DFT results

Calculations on the Se_As defect (site 3 of 3) in Al5BN3As3 (#156) (1 in every 12 substituted) with DFT-PBEsol yield a substitution energy of -0.4 eV.

Calculations on rock-salt CsCl (Fm-3m) with SevenNet-l3i5+D3(BJ) (machine-learned potential) yield a V/N of 43 Å³ per atom. Experiment gives CsCl (Fm-3m) a volume of 43.24 Å³/atom (diffraction).

Calculations on the CdSiPAs (010) surface (#9) (film thickness 8.1 Å) with r2SCAN+D3(BJ) yield an electron affinity χ of 4.3 eV.

Calculations on a film, in (101) orientation, of W-Rh-Al compound WRh3Al2 (~11 Å thick ({301} of the parent tetragonal lattice), outermost Al replaced by Co) with DFT-PBEsol yield a mean nearest-neighbour distance of 2.525 Å, a geometric thickness (center to center of the outermost atoms) of 10.19 Å and a distance from a substituted site to the nearest host atom in the film of 2.494 Å.